Calculations on Ba₃Mg₂Hf₃Bi₁₀ (space group Amm2, no. 38) with PBE yield a D_calc of 9.239 g/cm³, an average nearest-neighbor distance ⟨d_NN⟩ of 3.117 Å, a lattice parameter a of 6.759 Å, a cell parameter along the b axis of 17.25 Å, a c of 9.516 Å and an average distance from the Bi site to its first coordination shell of 3.271 Å.

Calculations on Pb₃HfTi₂O₉ (space group Pm, no. 6) with PBEsol yield a D_calc of 8.860 g/cm³, an average nearest-neighbor distance ⟨d_NN⟩ of 2.027 Å, a lattice parameter a of 5.729 Å, a cell parameter along the b axis of 3.973 Å, a c of 8.914 Å and an angle β between the conventional lattice vectors a and c of 106.2 degrees.

Calculations on gallium orthoniobate (GaNbO₄) (space group Cmmm, no. 65) with PBEsol yield a D_calc of 5.762 g/cm³, an average nearest-neighbor distance ⟨d_NN⟩ of 1.975 Å, a lattice parameter a of 6.480 Å, a cell parameter along the b axis of 6.690 Å, a c of 3.013 Å and a mean distance between the gallium site and the 6 closest atoms of 1.998 Å.

Calculations on Mo3Cr3Ga2 (space group R32) with PBEsol yield a D_calc of 9.061 g/cm³, an average nearest-neighbor distance ⟨d_NN⟩ of 2.431 Å, a lattice parameter a of 6.721 Å, a c of 8.198 Å and a mean distance between the gallium site and the 12 closest atoms of 2.654 Å.

With PBEsol, we obtain for α-tungsten silicide a D_calc of 9.905 g/cm³, an average nearest-neighbor distance ⟨d_NN⟩ of 2.600 Å, a lattice parameter a of 3.206 Å, a c of 7.829 Å and a min. NN distance for W of 2.612 Å. As measured, it has a density of 9.8 g/cm³ and a = 3.2, c = 7.81 Å (C11b).

Calculations on GaAlP₂ (space group Pmn2₁, no. 31) with PBE yield a D_calc of 3.158 g/cm³, an average nearest-neighbor distance ⟨d_NN⟩ of 2.381 Å, a lattice parameter a of 3.895 Å, a cell parameter along the b axis of 7.789 Å, a c of 5.499 Å and a mean distance between the phosphorus site and the 4 closest atoms of 2.384 Å.

Calculations on B1 gallium monoarsenide with PBEsol yield a D_calc of 6.443 g/cm³, an average nearest-neighbor distance ⟨d_NN⟩ of 2.651 Å, a lattice parameter a of 5.303 Å and a mean distance between the gallium site and the 6 closest atoms of 2.651 Å. Experiment gives GaAs (zincblende, F-43m) a density of 5.32 g/cm³ (300 K).

With PBE, we obtain for AgCu₂Sb (space group P3m1, no. 156) a D_calc of 8.362 g/cm³, an average nearest-neighbor distance ⟨d_NN⟩ of 2.630 Å, a lattice parameter a of 4.349 Å, a c of 12.97 Å and a mean distance between the antimony site and the 14 closest atoms of 3.162 Å.

With PBEsol, we obtain for KLiH₂S₂ (space group P4̄m2, no. 115) (external pressure of 16 GPa) a D_calc of 2.457 g/cm³, an average nearest-neighbor distance ⟨d_NN⟩ of 1.734 Å, a distance from potassium to the closest atom in its first coordination shell of 2.492 Å, a maximum distance from K to its first-shell neighbors of 2.731 Å and a relative volume change of -34.84 %.

With PBE, we obtain for Li₂CoTiO₄ (space group P1̄, no. 2) a D_calc of 4.265 g/cm³, an average nearest-neighbor distance ⟨d_NN⟩ of 1.977 Å, a lattice parameter a of 5.076 Å, a cell parameter along the b axis of 5.825 Å and a c of 5.916 Å.

Calculations on TaSi₅C₃Ge₃ (space group P3m1, no. 156) with PBE yield a D_calc of 4.940 g/cm³, an average nearest-neighbor distance ⟨d_NN⟩ of 2.075 Å, a lattice parameter a of 3.488 Å, a c of 18.35 Å and a mean distance between the tantalum site and the 3 closest atoms of 2.123 Å.

With PBEsol, we obtain for CsCNSe (space group Pnma, no. 62) a D_calc of 3.645 g/cm³, an average nearest-neighbor distance ⟨d_NN⟩ of 1.832 Å, a lattice parameter a of 8.084 Å, a cell parameter along the b axis of 6.367 Å, a c of 8.423 Å and an average distance from the Se site to its first coordination shell of 1.790 Å. Experiment gives it a = 8.119, b = 6.339, c = 8.481 Å (single crystal, single-crystal X-ray diffraction, on the paper's own axes).

Calculations on RuPtGeSi (space group P2₁, no. 4) with PBE yield a D_calc of 10.57 g/cm³, an average nearest-neighbor distance ⟨d_NN⟩ of 2.369 Å, a lattice parameter a of 4.749 Å, a cell parameter along the b axis of 5.094 Å, an angle β between the conventional lattice vectors a and c of 92.23 degrees and a mean distance between the ruthenium site and the 4 closest atoms of 2.422 Å.

Calculations on Ni2MnIn (space group Pm-3m) with PBE yield a D_calc of 8.539 g/cm³, an average nearest-neighbor distance ⟨d_NN⟩ of 2.541 Å and a lattice parameter a of 6.067 Å.

Calculations on LaMn₂Ge₂ (space group I4/mmm, no. 139) (opposite spins on successive (110) layers) with PBEsol yield a D_calc of 7.427 g/cm³ and an average nearest-neighbor distance ⟨d_NN⟩ of 2.567 Å.

With LDA, we obtain for AlGa2N3 (space group P3m1) a D_calc of 5.328 g/cm³, an average nearest-neighbor distance ⟨d_NN⟩ of 1.904 Å, a lattice parameter a of 3.129 Å, a c of 7.661 Å and a mean distance between the aluminum site and the 4 closest atoms of 1.895 Å.

Calculations on Sn5ZnP2BiAs (space group Amm2) with PBEsol yield a D_calc of 6.446 g/cm³, an average nearest-neighbor distance ⟨d_NN⟩ of 2.612 Å, a lattice parameter a of 7.200 Å, a cell parameter along the b axis of 8.002 Å, a c of 8.985 Å and an average distance from the Sn site to its first coordination shell of 2.861 Å.

With r²SCAN, we obtain for Au₃PTe₄ (space group I4̄2m, no. 121) a D_calc of 7.935 g/cm³, an average nearest-neighbor distance ⟨d_NN⟩ of 2.635 Å, a lattice parameter a of 6.217 Å, a c of 12.26 Å and a mean distance between the gold site and the 4 closest atoms of 2.711 Å.

With PBE, we obtain for Al₂B₂N₃Sb (space group Amm2, no. 38) (external pressure of 16 GPa) a D_calc of 4.474 g/cm³, an average nearest-neighbor distance ⟨d_NN⟩ of 1.680 Å, a distance from antimony to the closest atom in its first coordination shell of 2.365 Å, a maximum distance from Sb to its first-shell neighbors of 2.612 Å and a relative volume change of -23.60 %.

Calculations on diindium trioxide (In₂O₃) (space group P4̄m2, no. 115) with r²SCAN yield a D_calc of 6.555 g/cm³, an average nearest-neighbor distance ⟨d_NN⟩ of 2.192 Å, a lattice parameter a of 3.674 Å, a c of 5.210 Å and a min. NN distance for In of 2.148 Å. Experimentally, In2O3 (Ia-3) has a density of 7.08 g/cm³ (298 K).

With r²SCAN+rVV10, we obtain for SnS (space group P63/mmc) a D_calc of 5.124 g/cm³, an average nearest-neighbor distance ⟨d_NN⟩ of 2.913 Å, a lattice parameter a of 3.929 Å, a c of 7.310 Å and a min. NN distance for Sn of 2.913 Å. Experimentally, SnS (orthorhombic, Pnma) has a density of 5.22 g/cm³ (298 K).

With r²SCAN, we obtain for TaTiN2 (space group Imm2) a D_calc of 10.35 g/cm³, an average nearest-neighbor distance ⟨d_NN⟩ of 2.184 Å, a lattice parameter a of 2.921 Å, a cell parameter along the b axis of 5.582 Å, a c of 5.054 Å and a mean distance between the titanium site and the 6 closest atoms of 2.191 Å.

With PBE, we obtain for Ga₂AlNAs₂ (space group P3m1, no. 156) a D_calc of 4.705 g/cm³, an average nearest-neighbor distance ⟨d_NN⟩ of 2.207 Å, a lattice parameter a of 3.805 Å, a c of 9.298 Å and a mean distance between the nitrogen site and the 4 closest atoms of 2.165 Å.

With PBE, we obtain for WRh (space group P4/mmm) (remark: doubtful) a D_calc of 15.94 g/cm³.